Calculated properties

[PBEsol] HgS in P6_3mc, #186, relaxed from P63mc polymorph 2: formation energy = -0.2 eV per atom; vs experiment: HgS (α, red, P3121): formation enthalpy = -56.9 kJ/mol
[HSE06] B20 RuGe in P2_13, #198, +2% isotropic strain within the (111) plane (remark: doubtful: the step to a band edge, which was taken from another method's bands, may not hold here): calculated band gap = 0.6 eV; vs experiment: unstrained RuGe (B20 cubic, P213): band gap = 0.15 eV (ceramic, electrical resistivity)
[r2SCAN+D3(BJ)] cubic KGeI3: formation energy = -1.0 eV per atom
[PBEsol] PdCo4Ni5 in P4/m, #83: density = 9.619 g/cm³, mean distance to the nearest neighbour = 2.405 Å, lattice constant a = 6.573 Å, lattice constant c = 2.539 Å, mean distance from the Ni site to its first shell of neighbours = 2.589 Å
[LDA (VWN)] Ni4GePt in P-6m2, on the lattice of Ni4GeSi: density of states within about 0.2 eV of the Fermi level = 1.152 states/eV per atom
[PBE] Zr2SrBaO6 in P4/mmm, #123, biaxially strained by +1.5% in the (001) plane, cell otherwise fixed (remark: doubtful): hole mass (harmonic mean over directions) = 1.253 m_e
[PBEsol] CdPb3SeTe3 in Amm2, #38: volume = 32 Å³ per atom
[LDA] Sn2SeTe in R-3m: volume = 28 Å³ per atom